Calculated properties

TiNbCo2NiAl (C2/m) by DFT-HSE06 -> mean atomic volume 12.8 A^3/atom
Y4OS3 (Cmmm) by MACE-MPA-0 (machine-learned potential) (remark: without LO-TO splitting) -> highest optical phonon frequency at Γ 323 cm^-1
Zr2TiN (P63/mmc) by MS-PBEl -> ΔHf -0.81 eV atom⁻¹
Ti5WAu2 (P-4m2) by PET-OMat-S (machine-learned potential) -> G_VRH 72.79 GPa, Hill Young's modulus EH 188.9 GPa, c11 274.0 GPa, c12 93.59 GPa, c13 90.24 GPa, c33 307.9 GPa
Mg2Hg2ZnS5 (R3m) by DFT-PBEsol -> hole eff. mass (directional harmonic avg.) 0.271 m_e, G_VRH 18.17 GPa, Hill Young's modulus EH 49.60 GPa, c11 89.66 GPa, c12 47.57 GPa
PdSb2 (Pnnm), +1.2% [010] uniaxial strain by optB86b-vdW -> mean atomic volume 24.1 A^3/atom; vs observed: unstrained PdSb2 (Pa-3): volume = 22.51 Å³/atom (diffraction)
La2CF2 (P-3m1) by DFT-PBEsol -> c13 65.55 GPa, c33 148.7 GPa, c44 51.21 GPa, Poisson's ratio (Voigt–Reuss–Hill average) 0.291, longitudinal wave velocity of the polycrystalline aggregate 5.209 km s⁻¹, transverse acoustic velocity vT in polycrystalline form 2.830 km s⁻¹
HfSeH2 (R3m) by DFT-PBEsol -> mean atomic volume 11.7 A^3/atom